1. monoclinic Li₂YBiTe₄ (P2/m), neutral Li-on-Te antisite defect (LiTe) (next to 2 Bi, 3 Li and 1 Y), 32-atom simulation cell: DFT-PBEsol (remark: doubtful) total spin moment ms of the cell 0.333 μB, max. atomic spin moment ms 0.056 μB
2. BaScSi (P4/nmm), (100) surface, 9.5 Å film: TM (remark: doubtful: it includes the strain energy of another functional's geometry) γ_surf 0.99 J m⁻²
3. tetragonal ordered SrPd₂P₁.₅Sb₀.₅ (P4̄m2): vdW-DF2 N(E) within ~0.4 eV of EF 0.496 states/eV per atom
4. TiTaO4 (P21/c): DFT-HSE06 theoretical energy gap 1.47 eV
5. orthorhombic LaAt₃ (Cmcm): r²SCAN+D4 atomic volume 43.3 Å³/atom
6. tetragonal PdNiCu (I4mm), (110) facet, 9.4-Å-thick slab: EAM (force field) γ_surf 1.62 J m⁻²
7. Cd3Hg2SeTe4 (Imm2), (100) surface, 6.8 Å film: DFT-r2SCAN EA 3.99 eV
8. Ba3Sr3SnGeO2 (R-3m): vdW-DF2 E_form -1.66 eV per atom
9. monoclinic CsCuAs (C2/m): DFT (LDA) N(E) within ~0.2 eV of EF 0.734 states/eV per atom
10. L12 titanium trialuminide, (111) facet, 6.8-Å-thick slab: DFT-r2SCAN γ_surf 1.20 J m⁻²
11. Ca2CdBi2 (Cmc21), (100) surface, 9.5 Å film: vdW-DF2 theoretical energy gap 0.18 eV
12. rhombohedral MnZnCr₃AlSe₈ (R3m): MACE-MPA-0 (machine-learned potential) transverse sound velocity vt of the polycrystalline aggregate 2.264 km s⁻¹, elastic Debye temperature θD 271.4 K
13. rhombohedral V₄Mo₃ (R3̄m), neutral missing vanadium atom (Va_{V}) (site 1 of 2), 28-atom supercell, V-rich conditions: DFT-PBEsol defect formation enthalpy ΔHf 3.51 eV
14. orthorhombic GaAl₂As₃ (Cmc2₁): DFT-HSE06 E_form -0.56 eV per atom
15. tetragonal Ca₄Mg (P4̄2₁c), (001) facet, 15.4-Å-thick slab: DFT-PBEsol work function 2.82 eV
16. orthorhombic Au₃Sb₂ (Pbam): HISS+SOC (remark: doubtful) N(E) within ~0.2 eV of EF 0.272 states/eV per atom
17. PtNi6 (R-3m), (11-20) surface, 5.1 Å film: PET-OMat-S (machine-learned potential) γ_surf 2.28 J m⁻²
18. monoclinic Ta₆Nb (C2/m), (100) facet, 10.3-Å-thick slab: BEEF-vdW N(E) within ~0.2 eV of EF 1.300 states/eV per atom
19. tetragonal Ag₂CuAl (P4mm), Zn incorporated on the Al sublattice (ZnAl), site fraction 1/8: DFT-r2SCAN N(E) within ~0.4 eV of EF 0.253 states/eV per atom
20. rhombohedral MgLuAlO₄ (R3m), (112̄0) facet, 8.4-Å-thick slab: HISS (remark: doubtful: it includes the strain energy of another functional's geometry) γ_surf 1.25 J m⁻²
21. orthorhombic SiO₂ (silica) (Pnnm), Ga incorporated on the Si sublattice (GaSi), site fraction 1/16: DFT-HSE06 theoretical largest energy gap near the Fermi level 5.010 eV, theoretical gap between the highest occupied and lowest unoccupied levels 2.059 eV, total spin moment ms of the cell 1 μB, max. atomic spin moment ms 0.428 μB; vs experimental value: SiO2 (P3221): optical gap = 8.5 eV (the onset of absorption, not the exciton's peak, at 80 K, by optical absorption, on a single crystal)
22. orthorhombic ordered Ga₀.₂₅Al₀.₇₅P₀.₂₅As₀.₇₅ (Amm2), Pb incorporated on the Al sublattice (PbAl) (next to 4 As), site fraction 1/18: mTASK theoretical largest energy gap near the Fermi level 1.831 eV, theoretical gap between the highest occupied and lowest unoccupied levels 0.000 eV
23. monoclinic La₄PtSeS₂ (P2/m), P incorporated on the S sublattice (PS) (site 1 of 2), site fraction 1/8: vdW-DF-C09 N(E) within ~0.4 eV of EF 0.673 states/eV per atom
24. Sr2Ag5Ga3 (P-4m2), neutral Ga-on-Ag antisite (site 2 of 4), 30-atom cell: DFT-HSE06 N(E) within ~0.4 eV of EF 0.331 states/eV per atom
25. TaVO5 (Pnma), Mo substituting for V, 1 in 4: DFT-PBEsol (remark: doubtful) total spin moment ms of the cell 0.107 μB, max. atomic spin moment ms 0.053 μB
26. cubic PdAl₂ (Fm3̄m): LDA+SOC N(E) within ~0.4 eV of EF 0.379 states/eV per atom
27. monoclinic HgTeSe₂ (C2/m), sheet, 1-layer: MVS EA 3.62 eV
28. trigonal MgYPt₂Si₂ (P3̄m1): r²SCAN+SOC atomic volume 17.4 Å³/atom
29. D022 TaPd₃, Sn incorporated on the Pd sublattice (SnPd) (site 2 of 2), site fraction 1/27: HSE12s N(E) within ~0.4 eV of EF 0.350 states/eV per atom
30. tetragonal Ir₅Sn₇ (I4mm), Ga incorporated on the Sn sublattice (GaSn) (site 2 of 3), site fraction 1/21: PET-MAD-S 1.6 (machine-learned potential) substitution energy E_sub -0.06 eV
31. monoclinic LaPtSn₂ (P2₁/m), Zr incorporated on the La sublattice (ZrLa) (15-fold site), site fraction 1/8: MVS N(E) within ~0.4 eV of EF 0.344 states/eV per atom
32. monoclinic RbInBr₂ (C2/c): DFT-r2SCAN mean Rb–neighbor distance (6 nearest neighbors) 3.447 angstrom